With r2SCAN meta-GGA, we obtain for Sb2O3 (space group P-421c) a calculated energy gap of 2.7 eV. Measurements on Sb2O3 (Fd-3m) find an optical gap of 4.0 eV (roughly, for indirect transitions, at an unstated temperature, by optical measurements).
With HISS, we obtain for C20H16Br2 (space group P-1, no. 2) ((001) biaxial strain, ε∥ = +1.5%, ε⊥ = 0) a calculated energy gap of 4.6 eV.
Calculations on Ag12CuIn3 (space group P4/mmm) (+2.4% uniaxial strain along [110], other dimensions held) with r2SCAN meta-GGA yield a calculated energy gap of 0.0 eV.
With PBEsol+D3(BJ), we obtain for 2H-CuAlO2 (space group P63/mmc) (+2.25% shear strain between [1-100] and [0001]) a calculated energy gap of 2.0 eV.
With revTPSS, we obtain for MgSc2Fe (space group P4/mmm, no. 123) a calculated energy gap of 0.0 eV.
With HSE06 hybrid DFT, we obtain for Ca3YNP2 (space group Immm, no. 71) (uniaxial [001] strain of +1.5%) a calculated energy gap of 1.4 eV.
With HSE06 hybrid DFT, we obtain for Gd4SnPTe2 (space group P2/m, no. 10) a calculated energy gap of 0.0 eV.
With GW (G0W0 from r2SCAN), we obtain for Cd3ZnS4 (space group R-3m) (at 4 GPa) a calculated energy gap of 1.1 eV.
Calculations on ZrMo2S8 (space group P-3m1) with DFT-LDA yield a calculated energy gap of 0.5 eV.
Calculations on Ge3Si4C3 (space group Cm, no. 8) (+0.5% equibiaxial strain in (100)) with HSE06 hybrid DFT yield a calculated energy gap of 0.0 eV.
Calculations on Cu4Zn5 (space group I4/mmm, no. 139) (+1% equibiaxial strain in (001)) with DFT (PBEsol) yield a calculated energy gap of 0.0 eV.
With HSE06 hybrid DFT, we obtain for Li2CdSiSe4 (space group Pmn21, no. 31) a calculated energy gap of 3.0 eV.